First-principles data

r²SCAN gives Sc$_2$RhIn in P4/mmm, no. 123 a density of 6.52 g/cm³, an energy above competing phases of 30 meV/atom, a cohesive energy of 4.76 eV/atom and a states at Fermi level of 0.62 per eV per atom.
HSE06 predicts that MgPtO$_3$ in R-3, no. 148 has a calculated band gap of 3.8 eV.
r²SCAN+rVV10 gives BaGa$_2$I$_6$ in R3, no. 146 a shear modulus of 4 GPa and a Young's modulus of 11 GPa.
Eliashberg theory (on r²SCAN's linear response, with PBEsol's spin-orbit correction) gives Ca$_{10}$Sb$_4$O$_3$ in I4/mmm, no. 139 a Sommerfeld coefficient γ in r2SCAN, with any correction for spin-orbit coupling of 19.83 mJ/(mol K²), a superconducting temperature by anisotropic Eliashberg theory in r2SCAN, with any correction for spin-orbit coupling of 0.2 K, an electron-phonon coupling λ in r2SCAN, with any correction for spin-orbit coupling of 0.30, a superconducting temperature by isotropic Eliashberg theory in r2SCAN, with any correction for spin-orbit coupling of 0.0 K, a product of λ and the phonons' mean square energy of 131.8 meV² and a logarithmic mean energy of the phonons that couple in r2SCAN, with any correction for spin-orbit coupling of 16.3 meV.
r²SCAN+rVV10 gives La2Th3 in R-3m a shear modulus of 16 GPa and a Young's modulus of 42 GPa.
r²SCAN gives OsPt4 in R-3m a formation energy of 0.0 eV per atom.
Boltzmann equation in r²SCAN+rVV10, with Se's mass set to 127.6 predicts that chalcopyrite AgAlSe$_2$ (temperature: 300, grain: 20, mass of: Se, mass: 127.6) has a mean lattice thermal conductivity in grains of 20 nm at 300 K by the Boltzmann equation in r2SCAN, with one element's mass changed of 0.53 W/(m K).
r²SCAN gives GdZn in Pm-3m, no. 221 a calculated band gap of 0.0 eV.
revTPSS predicts that Mn$_2$Pd$_3$ in I4/mmm, no. 139 has a volume of 14 Å³ per atom.
r²SCAN predicts that C14 TiZn2 in P63/mmc has a magnetic moment of 0.5 μB per atom.
HSE06, of the electrons alone, at long wavelengths gives Pr$_2$O$_2$Te in I4/mmm, no. 139 a birefringence of 0.239 and a refractive index of 2.455.
QSGW with the vertex predicts that Li2CdGeS4 in Pmn21 has a band gap by QSGW with the vertex of 4.32 eV and a least direct gap by QSGW with the vertex of 4.32 eV. Experimentally, it has a band gap of 3.1 eV (powder, diffuse reflectance) and a band gap of 3.15 eV.
r²SCAN+U predicts that alpha-NaMnO2 in C2/m has a shear modulus of 70 GPa and a Young's modulus of 172 GPa.
isotropic Eliashberg theory in r²SCAN gives TaTc in Pm-3m a superconducting temperature by isotropic Eliashberg theory in r2SCAN of 0.0 K.
r²SCAN predicts that a (201) slab of ScNi$_4$P$_2$ in P4$_2$/mnm, no. 136 (spin polarization neglected) has a work function of 4.4 eV.
r²SCAN gives YPd$_4$As$_2$ in P4$_2$/mnm, no. 136 a magnetic moment of 0.0 μB per atom.
r²SCAN, with independent particles predicts that Zr$_2$ZnN in Cmcm, no. 63 has a film's extinction coefficient k at 365 nm of 2.37 and a film's refractive index n at 365 nm of 2.10.
r²SCAN+rVV10 gives CuAsTe in Pnma a formation energy of -0.1 eV per atom.
r²SCAN predicts that NiGe$_2$ in Cmce, no. 64 has a bulk modulus of 124 GPa.
r²SCAN predicts that Lu4Hf3O12 in P-1 (remark: with a line 71% as strong at 392 cm⁻¹) has a strongest Raman line between 120 and 400 cm⁻¹ of 373 cm⁻¹.
PBEsol predicts that NiGaSn in F-43m (wavelength: 555, thickness: 200) has a yellowness b* of -1, a chroma C* of 6, a share of sunlight that a flat surface absorbs of 33 %, a transmittance of daylight through a film 200 nm thick of 0.00 %, a width of the hyperbolic range of photon energy of 0.00 eV and a contrast of the reflectance between polarisations at 555 nm of 0 points.
r²SCAN gives a (031) slab of Cu$_6$AgGa$_6$ in Immm, no. 71 a work function of 4.5 eV.
r²SCAN+U gives CrNbO$_4$ in C2/m, no. 12 a free path beyond which half of the heat is carried at 300 K by the Boltzmann equation in r2SCAN+U of 86.6 nm and a share of the heat-carrying phonons' scattering that is by four-phonon collisions at 300 K by the Boltzmann equation in r2SCAN+U of 3.4 %.
r²SCAN predicts that a (013) slab of CrCoSi in Pnma, no. 62 has a surface energy of 2.5 J/m².